First-principles data

| compound | space group | system | theory | V/N [Å^3/atom] | experiment |
|---|---|---|---|---|---|
| rhombohedral Ga₄B₃N₇ | R3 | - | DFT (PBEsol) | 8.7 | - |
| cubic PtCu | Pm-3m | - | DFT (PBEsol) | 13.2 | - |
| half-Heusler NiMnSb | - | (001) biaxial strain, ε = +0.75% | DFT (PBEsol) | 16.5 | unstrained NiMnSb (F-43m): volume = 17.16 Å³/atom (diffraction) |
| cubic perovskite potassium manganese chloride | - | - | r2SCAN+rVV10 | 24.5 | - |
| orthorhombic Cr₃B₄ | Immm | -2.4% strain applied along the [001] axis | r2SCAN meta-GGA | 7.8 | unstrained Cr3B4 (Immm): volume = 8.20 Å³/atom (diffraction) |
| tetragonal CaSnS₂ | P4/nmm | input structure in space group P21/m | r2SCAN meta-GGA | 24.1 | - |
| orthorhombic SrV₂O₅ | Pmmn | - | HSE06 hybrid DFT | 13.5 | - |
| cubic UNi₄Al | F-43m | (001) biaxial strain, ε = +2% | r2SCAN meta-GGA | 13.4 | - |
| 84R-silicon carbide | - | - | DFT-LDA | 10.1 | volume = 10.34 Å³/atom (diffraction) |
| cubic strontium titanate | - | - | HSE06 hybrid DFT | 11.8 | volume = 11.85 Å³/atom (diffraction) |
| LuCu2O4 | I41/a | +2% uniaxial strain along [001] | SevenNet-l3i5 (machine-learned potential) | 10.8 | - |
| tetragonal Ni₄Cu₂InGa | I4/mmm | - | DFT (PBEsol) | 12.1 | - |